formula & space group & case & experiment & method & result \\
\hline
PbHgF$_{4}$ & Fddd, no. 70 & - & - & DFT-r2SCAN & bulk modulus 66 GPa \\
Cs$_{3}$LiSn$_{4}$ & Cmc2$_{1}$, no. 36 & - & - & DFT-r2SCAN & net moment 0.0 μB/atom \\
LiGaSi2O6 & Aea2 & - & LiGaSi2O6 (P21/c): volume 10.08 Å³/atom (250 K, diffraction) & DFT-r2SCAN & volume 13 Å³/atom \\
ZrNiBe2 & R-3m & - & - & DFT-r2SCAN & volume 12 Å³/atom \\
CoO(OH) & R3m, no. 160 & - & - & a Pourbaix diagram (r2SCAN+U, with tabulated energies of ions and oxides) & largest share of its atoms other than O and H that dissolve or leave as gas at pH 14 from 0.6 to 1.5 V 100 %; volume of the solids with oxygen that it turns into where it is least stable at pH 14 from 0.6 to 1.5 V, over its own 0.0; largest driving force to decompose in water at pH 14 from 0.6 to 1.5 V 0.04 eV per atom \\
IOF3 & Cm & - & - & derived from diffusion Monte Carlo on cohesion (with LDA's fixed nodes, against r2SCAN+rVV10) & lowering of the cohesive energy by diffusion Monte Carlo 0.23 eV per atom \\
FeCoAs & P-62m & - & - & DFT-r2SCAN & density 8.43 g/cm³; cohesive energy 4.12 eV/atom; states at Fermi level 0.281 per eV per atom \\
K$_{3}$SiF$_{7}$ & R$\bar{3}$, no. 148 & - & - & DFT-PBE & volume 17 Å³/atom \\
Na$_{2}$ZrWN$_{4}$ & I$\bar{4}$, no. 82 & gap: HSE06, wavelength: 589, thickness: 500 & - & r2SCAN with independent particles and HSE06's gap, at long wavelengths & long-wave refractive index by independent particles 2.29; long-wave birefringence by independent particles 0.098 \\
Lu$_{2}$OSe$_{2}$ & P2$_{1}$/c, no. 14 & - & - & DFT-HSE06 & calculated band gap 3.1 eV \\
Al$_{2}$V$_{3}$Mo$_{7}$O$_{18}$ & P1, no. 1 & - & - & DFT-HSE06 & volume 10 Å³/atom \\
Zn2MnCr3O8 & C2 & - & - & DFT-r2SCAN & energy of formation -2.2 eV/atom \\